## HgKSe, (001) thin film, thickness ≈ 7 Å, indices referred to the ordered cell
GGA-PBEsol results
a: 4.446 angstrom
b: 11.27 angstrom
nearest-neighbor distance averaged over all atoms: 2.925 angstrom
thickness between the outermost atoms: 4.259 angstrom

## Cu₄PtRh (space group P4/mmm)
r²SCAN results
a: 2.735 angstrom
unit-cell edge length c: 10.10 angstrom
crystal density: 12.13 g/cm^3
nearest-neighbor distance averaged over all atoms: 2.524 angstrom
shortest interatomic distance d_min: 2.483 angstrom

## PtTeCl₂ (space group P1̄)
r2SCAN+rVV10 results
a: 3.970 angstrom
b: 6.761 angstrom
unit-cell edge length c: 7.713 angstrom
crystal density: 6.667 g/cm^3
nearest-neighbor distance averaged over all atoms: 2.464 angstrom
average distance d_avg from Te to the 4 nearest atoms: 2.621 angstrom

## Nb3Mo3PbSi (space group R3)
r²SCAN results
a: 7.239 angstrom
unit-cell edge length c: 8.883 angstrom
crystal density: 9.910 g/cm^3
nearest-neighbor distance averaged over all atoms: 2.567 angstrom
average distance d_avg from Si to the 12 nearest atoms: 2.843 angstrom

## NbIrCo4 (space group F-43m)
r²SCAN results
a: 6.674 angstrom

## CoUAs₂ (space group P4/nmm), La on the U site (LaU), substituted fraction x = 1/8
GGA-PBEsol results
a: 3.926 angstrom
unit-cell edge length c: 8.913 angstrom
average bond length at the dopant site (12 nearest neighbors): 3.036 angstrom
ΔV_atom/V_atom: 1.807 %

## CrIn₂TeO₈ (space group Cmmm)
r²SCAN results
a: 6.569 angstrom
b: 6.861 angstrom
unit-cell edge length c: 6.245 angstrom
crystal density: 6.339 g/cm^3
nearest-neighbor distance averaged over all atoms: 1.936 angstrom
shortest interatomic distance d_min: 1.829 angstrom

## Cs2AgNbS4 (space group Fddd)
HSE06 results
a: 5.996 angstrom
b: 14.44 angstrom
unit-cell edge length c: 25.05 angstrom
crystal density: 3.644 g/cm^3
nearest-neighbor distance averaged over all atoms: 2.648 angstrom
average distance d_avg from Ag to the 4 nearest atoms: 2.557 angstrom
lab value: a = 5.947, b = 14.09, c = 24.605 Å (diffraction, on the paper's own axes)